Calculated properties

[strained cells' levels (r²SCAN, without spin-orbit coupling)] K4ZnGa12P10 (I-43m, no. 217), temperature: 600, bands: hse06, carriers: electrons, doping: 19: deformation potential Ξ of the conduction band = 1.7 eV
[DFT (r2SCAN)] Ba5Ga6O14 (Cmc21): mean atomic volume = 16 Å3/atom
[DFT (r2SCAN)] K3Ga2N3 (Cmcm, no. 63): computed electronic band gap = 0.0 eV
[r²SCAN+D4] La2GeI2 (R-3m, no. 166): mean atomic volume = 38 Å3/atom; vs measured: volume = 37.51 Å³/atom (diffraction)
[DFT (r2SCAN)] ordered Zr0.75Ti0.25N (I4/mmm, no. 139): computed electronic band gap = 0.0 eV
[DFT (PBEsol)] Fe4Co3IrAl5Si3 (R3m, no. 160): ΔE_f = -0.6 eV atom⁻¹
[Boltzmann equation in r²SCAN] Cs3SrBiZrTe3 (P-1): wave-like tunneling fraction of the lattice thermal conductivity at 300 K calculated with r2SCAN = 35 %, κ_ph anisotropy ratio (max/min, 300 K, r2SCAN-BTE) = 1.09, lowest directional κ_L at 300 K (r2SCAN, phonon BTE) = 0.27 W m⁻¹ K⁻¹, average frequency-normalised phonon broadening at 300 K at the r2SCAN level = 5.6 %, average κ_L at 300 K (BTE, r2SCAN) = 0.28 W m⁻¹ K⁻¹
[DFT (r2SCAN)] Ti2NbC2N (Immm, no. 71): ΔE_f = -1.2 eV atom⁻¹
[DFT (r2SCAN)] ordered MnCoSb0.25As0.75 (P-43m, no. 215): ΔE_f = -0.2 eV atom⁻¹
[HSEsol] Al3SiBC2 (R3m, no. 160): computed electronic band gap = 0.7 eV
[r²SCAN+D4] Hf3As2Se9 (P31m): net magnetization = 0.0 μB per atom
[r²SCAN+rVV10] BPH4(013) surface (Amm2, no. 38) (remark: may be polar): E_surf = 0.3 J m-2